First-principles data

PET-MAD-S 1.6 (machine-learned potential) run on indium aluminum nitride (InAlN2) (P3m1, no. 156), [0001] axis strained uniaxially by +1% finished: volume = 12.9 Å³/atom
r²SCAN+rVV10 run on magnesium dicarbide (P42/mnm, no. 136) finished: volume = 12.6 Å³/atom
PET-OMat-S (machine-learned potential) run on Rh5Sn3 intermetallic (Cmmm, no. 65) finished: shear modulus (Hill average) = 61.25 GPa, Young's modulus (Hill average) = 163.4 GPa, Poisson's ratio (Hill average) = 0.334, longitudinal speed of sound in a polycrystal = 4.730 km/s, transverse speed of sound in a polycrystal = 2.360 km/s, elastic Debye temperature = 310.1 K
v2-sregTM run on Cu3SbS4 (P-43m, no. 215) finished: density of states within about 0.2 eV of the Fermi level = 0.247 states/eV per atom
r²SCAN+rVV10 run on ZrCuIn intermetallic (P63/mmc, no. 194) finished: density of states within about 0.2 eV of the Fermi level = 0.277 states/eV per atom
PBEsol run on NbMo5 intermetallic (P4/mmm, no. 123) finished: bulk modulus = 264 GPa
r²SCAN+D3(BJ) run on tetraarsenic triselenide (R-3m, no. 166), [1-100] axis strained uniaxially by -0.75% finished: lattice constant a = 3.728 Å, lattice constant c = 39.62 Å, density = 5.581 g/cm³, mean distance to the nearest neighbour = 2.602 Å, shortest distance from As to its first shell of neighbours = 2.519 Å, longest distance from As to its first shell of neighbours = 2.777 Å
HSE06 run on B2AsP (P3m1, no. 156), superlattice with a 3 + 3 repeat finished: computed band gap = 1.66 eV
r2SCAN run on Cs2BaSrBi2 (P-4m2) finished: highest zone-centre vibration of the computed cell = 122.7 cm⁻¹, energy of mixing from CsSrBi and CsBaBi in the P4/nmm structure = 8.076 meV/atom
HSE06 run on chalcopyrite ZnSnAs2 (I-42d), -1% biaxial strain in the (001) plane finished: strain normal to the (001) plane = 0.964 %
r2SCAN run on Au8Al (I4/mmm) finished: volume = 17.2 Å³/atom
LDA run on 2H-metallic silver finished: volume = 16.2 Å³/atom [observed: volume = 17.81 Å³/atom (diffraction)]